Q: What does DFT-r2SCAN give for CuLa₂CsSe₆ (space group C2/m)?
A: The V/N is 30.3 Å³ per atom.

Q: What does r2SCAN+U give for Ni2FeO4 (space group C2/m)?
A: The V/N is 10.3 Å³ per atom.

Q: What does DFT-PBE give for YLi₂RbF₆ (space group P4/n)?
A: The V/N is 13.8 Å³ per atom.

Q: What does DFT-HSE06 give for TaRuK₂O₆ (space group Fm3̄m)?
A: The V/N is 12.1 Å³ per atom.

Task: estimate the r2SCAN+rVV10 result for Mn₂PN₃ (space group Imm2).
Answer: V/N 10.6 Å³ per atom

Task: estimate the DFT-PBE result for RhGdSi (space group P6̄m2).
Answer: V/N 19.8 Å³ per atom

Task: estimate the r2SCAN+rVV10 result for MnKCs₂F₆ (space group I4/mmm).
Answer: V/N 18.0 Å³ per atom

Q: What does r2SCAN+rVV10 give for MgGeAs₂ (space group I4̄2d)?
A: The V/N is 24.4 Å³ per atom.

Task: estimate the DFT-r2SCAN result for CoFe₃MgSc (space group R3m).
Answer: V/N 14.2 Å³ per atom

Q: What does DFT-r2SCAN give for CaEu3Si2O8 (space group P-3m1)?
A: The V/N is 13.8 Å³ per atom.

Q: What does DFT-r2SCAN give for Rh₃U₂Si₅ (space group Ibam)?
A: The V/N is 16.6 Å³ per atom.

Q: What does DFT-r2SCAN give for Rh₂NaSb₂ (space group I4/mmm)?
A: The V/N is 22.3 Å³ per atom.

Q: What does DFT-r2SCAN give for NiCuTl₂F₆ (space group P4/mmm)?
A: The V/N is 13.8 Å³ per atom.

Task: estimate the DFT-HSE06 result for BaAg2SiS4 (space group I-42m).
Answer: V/N 23.3 Å³ per atom

Q: What does r2SCAN+rVV10 give for BiAg₂TeI₃ (space group Amm2)?
A: The V/N is 34.2 Å³ per atom.

Task: estimate the r2SCAN+U result for Mn₁₆O₃₁ (space group Cm).
Answer: V/N 10.3 Å³ per atom

Q: What does vdW-DF3-opt2 give for MoO2Br2 (space group Cc)?
A: The V/N is 22.3 Å³ per atom.

Q: What does r2SCAN+U give for gamma-FeLiO₂ (space group I4₁/amd)?
A: The V/N is 8.9 Å³ per atom.

Q: What does r2SCAN+U+rVV10 give for V₂O₁₄S₃ (space group C2)?
A: The V/N is 13.1 Å³ per atom.

Task: estimate the vdW-DF-cx result for SnSe (space group Pnma).
Answer: V/N 26.0 Å³ per atom
Measurements on SnSe (Fm-3m) find a volume of 27.27 Å³/atom (diffraction).

Q: What does DFT-r2SCAN give for MoK₃O₃ (space group R3̄)?
A: The V/N is 20.1 Å³ per atom.

Task: estimate the r2SCAN+U result for NaV2O4 (space group Ama2).
Answer: V/N 10.0 Å³ per atom
In the lab, NaV2O4 (C2/c) shows a volume of 11.58 Å³/atom (293 K, diffraction).

Task: estimate the DFT-r2SCAN result for PtRh2O4 (space group Pmmn).
Answer: V/N 11.6 Å³ per atom

Q: What does r2SCAN+rVV10 give for LiH₂PO₄ (space group Pna2₁)?
A: The V/N is 9.8 Å³ per atom.
Experiment gives it a volume of 10.29 Å³/atom (diffraction).